Within DFT-PBEsol, Ag2LuGaSe4 (I-4) (remark: without LO-TO splitting) is found to have a highest optical phonon frequency at Γ of 236 cm-1. Tl₂TeS₄ (I4/m, no. 87) was studied in DFT-r2SCAN, where its volume per atom equals 27.9 Å³ per atom. Mg₄Sc₄ZnCu (Cmmm, no. 65) was studied in r2SCAN+rVV10 (remark: doubtful: it includes the strain energy of another functional's geometry), where its formation energy per atom equals -0.15 eV per atom. Within DFT-PBEsol, Ba2SrSnO (P4/mmm) is found to have a K0 of 44 GPa. Mg₄Se₇O (R3, no. 146) was studied in DFT-PBEsol, where its vL (polycrystal) equals 4.210 km/s, its vt (polycrystal) equals 2.039 km/s and its ΘD (elastic) equals 249.3 K. Within MACE-MPA-0 (machine-learned potential), Hf₄P (Pm3̄m, no. 221) is found to have a volume per atom of 22.1 Å³ per atom. SrZn₂F₆ (C2/m, no. 12) (-1.2% equibiaxial strain in (001)) was studied in DFT-r2SCAN, where its frequency of the lowest Γ-point optical mode (negative values denote imaginary frequencies) equals 76.48 cm-1, its direction-averaged optical dielectric constant equals 2.158 and its directionally averaged long-wavelength refractive index equals 1.469. RhCuTe₄ (P2/m, no. 10) was studied in DFT-HSE06, where its volume per atom equals 25.5 Å³ per atom. Within DFT-r2SCAN, TiNiSi2 (P4/nmm) is found to have a formation energy per atom of -0.58 eV per atom. Within PET-MAD-S 1.6 (machine-learned potential), HfTaAl₄ (F4̄3m, no. 216) is found to have an arithmetic mean of the Voigt and Reuss shear moduli of 107.7 GPa, an E_Hill of 255.2 GPa, a single-crystal elastic constant C11 of 281.1 GPa, a single-crystal elastic constant C12 of 61.92 GPa, a single-crystal elastic constant C44 of 106.5 GPa and an isotropic Poisson ratio (VRH) of 0.185. Within DFT-PBEsol, silver lanthanum molybdate (I4̄, no. 82) is found to have an arithmetic mean of the Voigt and Reuss shear moduli of 24.43 GPa, an E_Hill of 66.58 GPa, a single-crystal elastic constant C11 of 124.8 GPa, a single-crystal elastic constant C12 of 71.65 GPa and a single-crystal elastic constant C13 of 56.93 GPa. Within DFT-r2SCAN, AcHgO₆I (P312, no. 149) (+2% equibiaxial strain in (101̄0)) is found to have a c-axis length of 5.224 Å, a theoretical density of 7.514 g/cm^3, an avg. NN distance rNN of 2.011 Å, a minimum distance from Ac to its nearest neighbors of 2.522 Å, a longest Ac bond length in the first coordination shell of 2.588 Å and a strain along the (101̄0) plane normal of -2.222 %. K2TlVSe4 (I-42m) (+2% uniaxial strain along [001], other dimensions held) was studied in DFT-HSE06, where its computed bandgap energy equals 2.18 eV. Within HLE17, beryllium oxide (I4/m, no. 87) is found to have a computed minimum direct band gap of 8.184 eV. Experiment gives BeO (P63mc) a band gap of 10.4 eV. Mg₃CuAg₂ (P4/mmm, no. 123) (keeping the Mg₃AuAg₂ lattice) was studied in MS-PBEl, where its density of states within about 0.2 eV of the Fermi energy equals 0.299 states/eV per atom. strontium metasilicate (Pm3̄m, no. 221) was studied in DFT-HSE06, where its a equals 3.649 Å, its theoretical density equals 5.595 g/cm^3 and its avg. NN distance rNN equals 1.976 Å. Measurements on SrSiO3 (hexagonal SrSiO3) find a density of 3.65 g/cm³ (single crystal). Within DFT-PBEsol, Cd3HgBe2Te6 (P3m1) is found to have a computed minimum direct band gap of 0.525 eV. Li₃YSc₂S₃Te₃ (P31m, no. 157) (+1.6% equibiaxial strain in (101̄0)) was studied in HISS (remark: without LO-TO splitting), where its highest optical phonon frequency at Γ equals 369 cm-1. Ta₂Se (P4/nmm, no. 129) (+1% equibiaxial strain in (001)) was studied in r2SCAN+D3(BJ), where its computed bandgap energy equals 0.00 eV. When unstrained Ta2Se (P4/nmm) is measured, the band gap is 0 eV (a metal, no gap). RhPt (P4/mmm, no. 123) was studied in DFT (LDA), where its density of states within about 0.2 eV of the Fermi energy equals 1.696 states/eV per atom, its free-carrier plasma energy averaged over all directions equals 9.378 eV, its in-plane Drude plasma frequency equals 9.232 eV, its bare c-axis plasma frequency ωp,c equals 9.662 eV, its orientationally averaged ρλ figure of merit equals 3.173 10⁻¹⁶ Ω m² and its bulk resistivity × MFP, basal plane equals 3.241 10⁻¹⁶ Ω m². Within HSE06+D3(BJ), Hf₂TiS₅Se (Cm, no. 8) (remark: without LO-TO splitting) is found to have a highest optical phonon frequency at Γ of 357 cm-1. Sr₄MgAsP₇ (Cm, no. 8) was studied in DFT-HSE06 (remark: doubtful: it includes the strain energy of another functional's geometry), where its Sr₅AsP₇–Mg₅AsP₇ mixing energy (Cm endmembers as reference) equals 3.175 meV atom⁻¹. Within rVV10, Y₄Se₃SCl₄ (Fmm2, no. 42) (sheared by +2.25% between the [100] and [001] axes) is found to have a frequency of the lowest Γ-point optical mode (negative values denote imaginary frequencies) of 58.89 cm-1. BaGaSiF (P4/nmm, no. 129) (keeping the BaAlSiF lattice) was studied in PET-MAD-S 1.6 (machine-learned potential) (remark: without LO-TO splitting), where its highest optical phonon frequency at Γ equals 315 cm-1. TiVCo₂Bi₂ (P4̄m2, no. 115) (keeping the TiVCo₂Sb₂ lattice) was studied in DFT-r2SCAN (remark: without LO-TO splitting), where its highest optical phonon frequency at Γ equals 283 cm-1. Within DFT-HSE06, Ba₄PI₂Br₃ (Cm, no. 8) (remark: doubtful: it includes the strain energy of another functional's geometry) is found to have a Ba₄PI₅–Ba₄PBr₅ mixing energy (C2/m endmembers as reference) of 10.30 meV atom⁻¹. Within DFT-HSE06, WGa2 (Cmcm) (on the lattice of WAl2) is found to have a density of states within about 0.2 eV of the Fermi energy of 0.156 states/eV per atom. Ti₃Ir₂NiZnAl₂ (Amm2, no. 38) was studied in MS-B86bl, where its density of states within about 0.2 eV of the Fermi energy equals 0.577 states/eV per atom. AgCuSb (F4̄3m, no. 216) (-3% equibiaxial strain in (001)) was studied in DFT-HSE06, where its volume per atom equals 19.4 Å³ per atom. Within DFT-HSE06, Pd₂AgZn (P4/mmm, no. 123) (keeping the Au₂AgZn lattice) (remark: doubtful) is found to have an average Fermi velocity of 12.02 10⁵ m/s. Within rVV10, Hf₂PtSe₃STe₂ (Cm, no. 8) (+1% equibiaxial strain in (001)) (remark: without LO-TO splitting) is found to have a highest optical phonon frequency at Γ of 336 cm-1. Within HLE16, InGa₂AlO₆ (R3̄, no. 148) (+0.75% equibiaxial strain in (0001)) is found to have a computed bandgap energy of 3.52 eV.